Calculated properties

DFT (PBEsol) predicts that MnFe₉CoPt (space group I4/mmm, No. 139) (I4/mmm order with 0% unlike pairs) has a volume of 11 Å³ per atom.

DFT (PBEsol) gives Pb (space group Im-3m) a volume of 30 Å³ per atom. In experiments on Pb (Fm-3m), the volume is 30.32 Å³/atom (diffraction).

r²SCAN+rVV10 gives ScNbF8 (space group Amm2) a volume of 12 Å³ per atom.

DFT (PBEsol) gives PbTe₃ (space group P4/nmm, No. 129) a volume of 32 Å³ per atom.

DFT (PBEsol) predicts that LiBa4Bi3O12 (space group Im-3m) has a volume of 15 Å³ per atom.

PET-MAD-S 1.6 (machine-learned potential) predicts that NbRu₃ (space group I4/mmm, No. 139) has a volume of 15 Å³ per atom.

HSEsol predicts that VNi₃Se₄ (space group P4̄2m, No. 111) (+2% biaxial strain in the (001) plane) has a volume of 18 Å³ per atom.

DFT (r2SCAN) gives L10 NiPd (space group P4/mmm) a volume of 13 Å³ per atom.

hybrid DFT (HSE06) gives ScN (space group P42/mnm) a volume of 15 Å³ per atom. As measured, ScN (Fm-3m) has a volume of 11.39 Å³/atom (diffraction).

DFT (PBEsol) predicts that Ca₂CdSeO₆ (space group Fm3̄m, No. 225) has a volume of 12 Å³ per atom.

GFN1-xTB (tight binding) predicts that TaW₃Se₈ (space group Imm2, No. 44) (+0.5% uniaxial strain along [100]) has a volume of 19 Å³ per atom.

DFT-LDA gives 1T-silicon ditelluride a volume of 26 Å³ per atom.

SevenNet-l3i5 (machine-learned potential) gives Cu2HgSiTe4 (space group Pmn21) a volume of 29 Å³ per atom.

DFT (r2SCAN) predicts that c-indium sesquioxide (-1.5% biaxial strain in the (111) plane) has a volume of 13 Å³ per atom. Measurements on unstrained In2O3 (Ia-3) find a volume of 12.94 Å³/atom (diffraction).

DFT (r2SCAN) gives Hf4BC3 (space group Pm-3m) a volume of 13 Å³ per atom.

r²SCAN+D3(BJ) predicts that C₃Te₂ (space group Cmce, No. 64) (remark: doubtful) has a volume of 26 Å³ per atom.